We ran PET-OMat-S (machine-learned potential) on Ba2SrO3 (barium strontium oxide) (Cmcm) (P = 4.5 GPa) and found that its volume is 19.0 Å³ per atom.
When BaWAs3 (barium tungsten arsenide) (C2/m) (P = 1.5 GPa) is calculated with PBEsol, the volume is 27.0 Å³ per atom.
We ran MACE-MPA-0 (machine-learned potential) on RbK3Na2As2 (P3m1) and found that its volume is 34.1 Å³ per atom.
We ran AM05 on intermetallic SrPtGa3 (I4mm) and found that its volume is 20.1 Å³ per atom.
When rhombohedral BN is calculated with GFN1-xTB (tight binding), the volume is 9.2 Å³ per atom. As measured, BN (F-43m) has a volume of 5.91 Å³/atom (diffraction).
When Al5P4Sb (Imm2) is calculated with PET-OMAD-S (machine-learned potential), the volume is 21.9 Å³ per atom.
When L12 Pd3Sn ((111) plane strained biaxially by +0.75%) is calculated with PBEsol, the volume is 15.8 Å³ per atom. Measurements on unstrained Pd3Sn (Pm-3m) find a volume of 15.61 Å³/atom (diffraction).
When InGa5As6 (R3) is calculated with MS-PBEl, the volume is 24.1 Å³ per atom.
We ran PBEsol on Hf2TiSnC4 (hafnium titanium tin carbide) (P3m1) and found that its volume is 14.9 Å³ per atom.
We ran SOGGA on ZrNiCuSi2 (I-4m2) (-1.2% uniaxial strain along [100]) and found that its volume is 13.5 Å³ per atom.
When hexagonal TiB2 is calculated with r2SCAN, the volume is 8.5 Å³ per atom. In experiments on TiB2 (P6/mmm), the volume is 8.55 Å³/atom (diffraction).
We ran HSE12s on PdPbF6 (palladium lead fluoride) (R-3) (remark: doubtful: it relaxed to a cell whose proportions differ from the given one's by over 8%) and found that its volume is 18.8 Å³ per atom.